Calculated properties

We ran DFT-LDA on Mn3Cr2V [P4/mmm, No. 123] and found that its calculated band gap is 0.00 eV.
When the (11-20) facet of magnesium carbodiimide (MgCN2) [P6_3/mmc, No. 194] (6.5-Å-thick slab) is calculated with HSE06 hybrid DFT, the calculated band gap is 4.60 eV.
When the (100) facet of CaBaSb [P4/nmm, No. 129] (12.3-Å-thick slab) is calculated with HSE12s, the calculated band gap is 0.00 eV.
When the (11-20) surface of KIrSe2 [R-3m] (11.6 Å film) is calculated with HSE06 hybrid DFT, the calculated band gap is 1.09 eV.
We ran DFT (PBEsol) on PdAg3Pt8Ge4 [Cm, No. 8] and found that its calculated band gap is 0.00 eV.
When the (100) surface of CaTiF6 [C2/m] (8.2 Å film) is calculated with HSEsol, the calculated band gap is 7.04 eV.
We ran HSE06 hybrid DFT on TaNiGa [I4mm] and found that its calculated band gap is 0.00 eV.
When YIrPtSi2 [P4/nmm] is calculated with HSE06 hybrid DFT, the calculated band gap is 0.00 eV.
We ran HSE06 hybrid DFT on Zn3Mg2S4Te [R3m, No. 160] and found that its calculated band gap is 1.14 eV.
When Ga2Zn2Au5 [C2/m, No. 12] is calculated with DFT (PBEsol), the calculated band gap is 0.00 eV.
We ran PBEsol+DMFT on the (010) facet of FeTlBr3 [Pnma, No. 62] (3.8-Å-thick slab) and found that its calculated band gap is 3.03 eV.
When the (100) facet of Al3In2P2As3 [C2, No. 5] (13.6-Å-thick slab) is calculated with HISS, the calculated band gap is 1.97 eV.
When bulk MoC0.5 (alloy, β, hexagonal, P63/mmc) is measured, the band gap is 0 eV (a metal, no gap). We ran HSE06 hybrid DFT on the (010) facet of molybdenum hemicarbide (Mo2C) [Pnnm, No. 58] (10.4-Å-thick slab) and found that its calculated band gap is 0.00 eV.
We ran BLYP on SnPdF6 [R-3m, No. 166] and found that its calculated band gap is 1.24 eV.
We ran HSE06 hybrid DFT on the (10-10) surface of NiCuSn6 [R-3] (8.9 Å film) and found that its calculated band gap is 0.00 eV.
We ran r2SCAN meta-GGA on the (11-20) facet of Al3GaAs3Sb [P3m1, No. 156] (4.1-Å-thick slab) and found that its calculated band gap is 2.09 eV.
We ran optB86b-vdW on the (010) surface of Ge2Bi2Se5 [Cm] (11.5 Å film) and found that its calculated band gap is 0.80 eV.
When the (101) facet of RhMn4Ta5 [P4/mmm, No. 123] (11.8-Å-thick slab) is calculated with vdW-DF-cx, the calculated band gap is 0.00 eV.
When Mg0.25Zn0.75O (alloy, wurtzite, P63mc) is measured, the band gap is 3.8 eV (film, 300 K, optical absorption). We ran PBEsol+D3(BJ) on the (100) facet of Zn3MgO4 [I4/mmm, No. 139] (8.5-Å-thick slab) and found that its calculated band gap is 1.30 eV.
We ran HISS on the (110) surface of Ga2SiS [I-42d] (9.8 Å film) and found that its calculated band gap is 1.66 eV.
When Co3Mo [Pmmn, No. 59] is calculated with MS0, the calculated band gap is 0.00 eV.
When Au2BaSiSe4 [I222, No. 23] is calculated with PBEsol+D3(BJ), the calculated band gap is 0.88 eV.
We ran HSE06 hybrid DFT on MgZnHg2Te4 [Fmm2] and found that its calculated band gap is 1.24 eV.
When the (001) surface of ZrTe2 [C2/m] (14.5 Å film) is calculated with optB88-vdW, the calculated band gap is 0.00 eV.